germanium (Ge) / GFN1-xTB (tight binding) / density of electronic states g(E) within roughly 0.2 eV on either side of the Fermi level: 0.023 states/eV per atom
SrZn2Sb2 (#164) / PBE (remark: doubtful) / density of electronic states g(E) within roughly 0.2 eV on either side of the Fermi level: 0.041 states/eV per atom
A15 niobium-tin (#223), (001) plane strained biaxially by +1.5% / r²SCAN / density of electronic states g(E) within roughly 0.2 eV on either side of the Fermi level: 1.169 states/eV per atom / mean in-plane normal stress in the tension-positive convention: 3.151 GPa
Pt3Ni2 (#164) / vdW-DF2 / density of electronic states g(E) within roughly 0.2 eV on either side of the Fermi level: 2.274 states/eV per atom
NaZnGe (P4/nmm) / PBE (remark: doubtful) / density of electronic states g(E) within roughly 0.2 eV on either side of the Fermi level: 0.311 states/eV per atom
L12 Ni3Ge / WC (remark: doubtful: the average over energy may be far from the value at the Fermi level itself, and can even change the other way) / density of electronic states g(E) within roughly 0.2 eV on either side of the Fermi level: 0.588 states/eV per atom / Fermi velocity averaged over the Fermi surface: 1.449 10⁵ m/s
silver subfluoride (Ag2F) (#164), uniaxially strained by -1% along [1-100] / r²SCAN / density of electronic states g(E) within roughly 0.2 eV on either side of the Fermi level: 0.111 states/eV per atom / intraband plasma frequency ω_p (isotropic average): 4.792 eV / product of resistivity and electron mean free path, averaged over directions: 23.41 10⁻¹⁶ Ω m² / E_strained − E_unstrained: 0.261 meV per atom / longitudinal stress in uniaxial tension (+) or compression (−): -0.581 GPa
ZrCu (P4/nmm) / r²SCAN / density of electronic states g(E) within roughly 0.2 eV on either side of the Fermi level: 0.569 states/eV per atom / Fermi velocity averaged over the Fermi surface: 5.031 10⁵ m/s
iridium (Ir), [001]–[110] shear strain: +3.6% / RPBE / density of electronic states g(E) within roughly 0.2 eV on either side of the Fermi level: 0.991 states/eV per atom / Fermi velocity averaged over the Fermi surface: 7.374 10⁵ m/s / intraband plasma frequency ω_p (isotropic average): 10.31 eV / product of resistivity and electron mean free path, averaged over directions: 3.745 10⁻¹⁶ Ω m² / E_strained − E_unstrained: 15.15 meV per atom / shearing stress: 8.792 GPa; vs experimental value: Ir (Fm-3m): product of resistivity and mean free path 3.8 10⁻¹⁶ Ω m² (film, 295 K, by Fuchs' model, Fuchs-Sondheimer fit of resistivity against thickness)
B1 titanium carbide / MS2 / density of electronic states g(E) within roughly 0.2 eV on either side of the Fermi level: 0.131 states/eV per atom
HfS (P-6m2), on the lattice of TiS / r²SCAN / density of electronic states g(E) within roughly 0.2 eV on either side of the Fermi level: 0.066 states/eV per atom
B2 RuGa (#221) / PBE / density of electronic states g(E) within roughly 0.2 eV on either side of the Fermi level: 0.945 states/eV per atom / Fermi velocity averaged over the Fermi surface: 4.589 10⁵ m/s / polycrystalline shear modulus in the Voigt-Reuss-Hill approximation: 91.67 GPa / aggregate Young's modulus Y (VRH): 239.2 GPa / single-crystal elastic constant C11: 297.6 GPa / single-crystal elastic constant C12: 156.9 GPa